DFT results

At the PBE level, cryolite-type F₆LuNa₃ (remark: doubtful: it includes the strain energy of another functional's geometry) shows a formation energy per atom of -3.23 eV atom⁻¹. According to PBE+D3(BJ), monoclinic ordered MoS₁.₂₅Te₀.₇₅ in Pm (+2% uniaxial strain parallel to [010]) has a unit-cell edge length a of 5.629 Å, a length of lattice vector b of 3.338 Å, a c-axis lattice parameter of 12.78 Å, a density ρ of 6.410 g/cc, a mean distance to the closest neighbouring atom of 2.478 Å and a shortest Te–X distance (X in the first shell) of 2.685 Å. At the PBE level, trigonal AlGa₂N₃ in P3m1 shows a unit-cell edge length a of 3.182 Å, a c-axis lattice parameter of 7.795 Å, a density ρ of 5.065 g/cc, a mean distance to the closest neighbouring atom of 1.933 Å, a shortest Ga–X distance (X in the first shell) of 1.957 Å and a largest Ga–ligand distance in the first coordination shell of 1.982 Å. At the HSE06@PBE level, a sheet of Bi2Se2Te shows a computed band gap Eg of 1.61 eV. At the PBE level, orthorhombic HfSi (hafnium monosilicide) in Cmmm shows a formation energy per atom of -0.45 eV atom⁻¹. When HfSi (Pnma) is measured, the formation enthalpy is -34 kcal/mol (298 K, listed as formation energy). According to PET-MAD-S 1.6 (machine-learned potential), GaAl2Sb3 in P3m1 has a wavenumber of the lowest-lying optical phonon at the Brillouin zone centre (negative if imaginary) of 43.09 cm-1. According to PBEsol, Sn2GePb in P-4m2 has an electronic DOS in a window of about ±0.2 eV centered on the Fermi energy of 0.153 states/eV per atom, a GH of 19.14 GPa, a VRH Young's modulus of 49.85 GPa, a c11 of 69.35 GPa, a c12 of 23.10 GPa and a c13 of 33.34 GPa. At the PBEsol level, orthorhombic HgLiO₄P in Pnma shows a computed band gap Eg of 1.57 eV. At the PET-OMAD-S (machine-learned potential) level, rock salt vanadium carbide shows an atomic volume of 8.7 A^3/atom. Experiment gives it a volume of 9.14 Å³/atom (diffraction). According to LDA, tetragonal ordered Sc₀.₅Ga₀.₅N in P4/mmm has a formation energy per atom of -1.24 eV atom⁻¹. At the PBE level, tetragonal ordered ZnS₀.₅Se₀.₅ in P-4m2 ((001)-plane biaxial strain: +2%) shows an elastic strain energy of 3.980 meV/atom and a mean biaxial stress (tension positive) of 1.528 GPa. According to PBE, cubic AlN (aluminum nitride) in F-43m (+1.5% uniaxial strain parallel to [111]) has an elastic strain energy of 3.015 meV/atom and a uniaxial stress σ (positive in tension) of 6.105 GPa. According to PBEsol, HfGeO4 in P-4m2 (on the lattice of HfTiO4) has a mean distance to the closest neighbouring atom of 1.959 Å and a mean distance d_avg of the 4 nearest atoms from the Ge site of 1.937 Å. At the PBE level, tetragonal FeNi₃Pd₃Pt in P-4m2 (shear strain of +0.75% between the [001] and [100] directions) shows a mean distance to the closest neighbouring atom of 2.649 Å, a shortest Pd–X distance (X in the first shell) of 2.649 Å and a largest Pd–ligand distance in the first coordination shell of 2.698 Å. At the LDA level, tetragonal SbSi₂Ti₂Y in P4mm (P = 2 GPa) shows an electronic DOS in a window of about ±0.2 eV centered on the Fermi energy of 0.861 states/eV per atom. At the PBEsol level, ZnHfF6 in Fm-3m (-3.6% biaxial strain in the (110) plane) shows a computed band gap Eg of 5.96 eV.